With HSE06 hybrid DFT, we obtain for Ge2Sb2SeTe4 in #8 a calculated energy band gap of 0.2 eV. In the lab, Ge2Sb2SeTe4 (alloy, R-3m) shows a band gap of 0.59 eV (film, FTIR reflectance and ellipsometry).

With DFT (PBE), we obtain for W2MoTaS8 in #187 a calculated energy band gap of 0.0 eV.

With GW (G0W0@PBEsol), we obtain for ScGaAl2O6 in #146 a calculated energy band gap of 6.3 eV.

With HSE06@PBE, we obtain for Ga2SeS in P-6m2 (-3.6% biaxial strain in the (0001) plane) a calculated energy band gap of 2.4 eV.

With DFT (PBEsol), we obtain for Ni3Ag3Sn2 in Pm (+3.6% biaxial strain in the (001) plane, other dimensions held) a calculated energy band gap of 0.0 eV.

With PBE+D3(BJ), we obtain for Li2GeO3 in #36 ((010) biaxial strain, ε = +1%) a calculated energy band gap of 3.6 eV. In the lab, unstrained Li2GeO3 (Cmc21) shows an optical gap of 6.0 eV.

Calculations on HfZrSi2S8 in #89 with DFT (PBEsol) (remark: doubtful: the gap is so narrow that the bands may be crossed or inverted) yield a calculated energy band gap of 0.1 eV.

Calculations on infinite-layer CaCuO2 ((001) biaxial strain, ε = +1.2%) with DFT (PBE) yield a calculated energy band gap of 0.0 eV. Experiment gives unstrained CaCuO2 (P4/mmm) a band gap of 1.5 eV.

Calculations on Ga6Al2P7As in #156 ((0001) biaxial strain, ε = +2.25%) with r2SCAN meta-GGA yield a calculated energy band gap of 1.4 eV.

With GW (G0W0@PBE), we obtain for macedonite (PbTiO3) a calculated energy band gap of 3.3 eV.

With PBE+D3(BJ), we obtain for a sheet of MgZnPI (+2% uniaxial strain in its plane, at right angles to a shortest lattice vector) a calculated energy band gap of 1.1 eV.

With r2SCAN meta-GGA, we obtain for K4PBr in #166 (constrained to the K4PCl lattice) a calculated energy band gap of 0.2 eV.

With DFT (PBE), we obtain for Pb2TiSnO6 in P4/mmm a calculated energy band gap of 1.7 eV.

Calculations on In2GaAlAs4 in #6 ((100) biaxial strain, ε = +3%) with HSE06 hybrid DFT yield a calculated energy band gap of 0.5 eV.

With DFT (PBE), we obtain for Y3Al2GaO9 in #164 a calculated energy band gap of 2.8 eV.

With DFT (PBEsol), we obtain for Rh5Ga2As in #55 ((100) in-plane biaxial strain of +1.5%, no out-of-plane cell relaxation) a calculated energy band gap of 0.0 eV.

Calculations on a sheet of HfNI (+2% biaxial strain in its plane) with HSEsol yield a calculated energy band gap of 1.9 eV.

With DFT-LDA, we obtain for TaMoS4 in Pm (+1.2% biaxial strain in the (001) plane) a calculated energy band gap of 0.0 eV.

Calculations on BN in #187 with GW (G0W0@PBE) yield a calculated energy band gap of 6.0 eV. In experiments on it, the optical gap is 6.04 eV (deep-UV cryogenic micro-photoluminescence of the exciton).

With GW (G0W0@PBE), we obtain for SnSe2 in I-42d a calculated energy band gap of 1.9 eV. When SnSe2 (P-3m1) is measured, the band gap is 1.21 eV (300 K, piezoreflectance).

With HSE06@PBE, we obtain for ordered MoS0.5Se1.5 in #187 a calculated energy band gap of 0.8 eV.

With DFT-LDA, we obtain for In2AlN3 in #36 a calculated energy band gap of 0.5 eV.

Calculations on Li2Zn2GaSb in #6 with DFT (PBE) yield a calculated energy band gap of 0.0 eV.

Calculations on HfTiCSi in R3m with SCAN yield a calculated energy band gap of 0.0 eV.